Computed values

Within PET-MAD-S 1.6+D3(BJ) (machine-learned potential), Rb2Li2ZrS4 (space group #21) is found to have an enthalpy of formation of -1.68 eV per atom.

Mo3Al3Co2 (space group #25) was studied in DFT (PBEsol), where its density equals 7.341 g/cc, its mean nearest-neighbour distance equals 2.525 Å, its length of lattice vector a equals 2.677 Å, its b-axis lattice constant equals 4.476 Å, its cell parameter along the c axis equals 9.188 Å and its mean Al-site bond distance (CN = 12) equals 2.699 Å.

Li2PtIn (space group #216) was studied in DFT (PBEsol), where its bulk modulus B equals 82 GPa.

Within evGW@r²SCAN, CrVO4 (space group C2/m) is found to have a theoretical band gap of 2.53 eV. In the lab, CrVO4 (Cmcm) shows an optical gap of 2.62 eV (from a Tauc plot for direct transitions, at room temperature, by optical absorption, on a pressed polycrystalline pellet).